compound & space group & lab value & theory & volume [Å³ per atom] \\
\hline
H3PO2Cl & P1 & - & r2SCAN+D4 & 12.9 \\
Li3SbSe3 & P63 & - & DFT (PBE) & 28.1 \\
Cl$_6$NiPd & No. 148 & - & r2SCAN+rVV10 & 20.0 \\
Cs$_2$GeI$_6$ & No. 225 & - & hybrid DFT (HSE06) & 45.4 \\
Cu$_2$LiO$_4$V & No. 31 & - & DFT (r2SCAN) & 11.1 \\
CF$_2$Sc$_2$ & No. 11 & - & r2SCAN+rVV10 & 12.2 \\
CoEuO$_3$ & No. 221 & - & DFT (PBE) & 10.9 \\
zinc tantalate (ZnTa$_2$O$_6$) & No. 149 & ZnTa2O6 (Pbcn): volume = 11.32 Å³/atom (diffraction) & r2SCAN+rVV10 & 11.0 \\
Fe$_7$MoO$_{12}$ & No. 1 & - & r2SCAN+U & 11.1 \\
Cs2AgBiCl6 double perovskite & Fm-3m & volume = 31.43 Å³/atom (293 K, diffraction) & r2SCANh & 31.6 \\
H$_3$La$_2$N & No. 164 & - & HSEsol & 12.8 \\
AlCdPS & No. 24 & - & r2SCANh & 22.5 \\
CsLuO$_4$RbY & No. 25 & - & DFT (r2SCAN) & 17.3 \\
BeCaGe & No. 129 & - & DFT (PBE) & 18.8 \\
potassium cyanide (KCN) & No. 107 & - & DFT (r2SCAN) & 22.2 \\
Sb$_7$Zr$_{10}$ & No. 162 & - & DFT (r2SCAN) & 22.4 \\
H$_2$SiSr & No. 11 & - & r2SCAN+rVV10 & 15.5 \\
AlTiV$_2$ & No. 225 & - & DFT (PBE) & 15.2 \\
InLu$_2$Pt$_2$ & No. 127 & - & DFT (r2SCAN) & 20.8 \\
Cl$_6$Cs$_2$Th & No. 164 & volume = 33.68 Å³/atom (diffraction) & DFT (PBE) & 36.5 \\
Al$_2$BaSe$_4$ & No. 97 & - & HSEsol & 28.0 \\
GaH$_2$Na & No. 62 & - & DFT (r2SCAN) & 14.4 \\
tungsten oxytrichloride (WOCl$_3$) & No. 102 & - & DFT (PBE) & 27.9 \\
CaMo$_2$NaO$_6$ & No. 26 & - & DFT (r2SCAN) & 11.5 \\
CeCoSi & No. 129 & - & DFT (r2SCAN) & 18.7 \\
S$_3$SbTl$_3$ & No. 160 & - & r2SCAN+rVV10 & 27.9 \\
Cs$_5$Fe$_4$S$_9$ & No. 12 & - & DFT (r2SCAN) & 31.2 \\
Cu$_2$HgS$_4$Si & No. 121 & - & HSEsol & 18.8 \\
As & P-3m1 & As (R-3m): volume = 21.33 Å³/atom (78 K, diffraction) & r2SCAN+rVV10 & 23.8 \\
La2CoH2 & I4/mmm & - & DFT (PBE) & 17.7 \\
KMoNbO$_6$ & No. 8 & - & DFT (r2SCAN) & 14.0 \\
F$_6$ThTl$_2$ & No. 189 & - & r2SCAN+rVV10 & 17.1 \\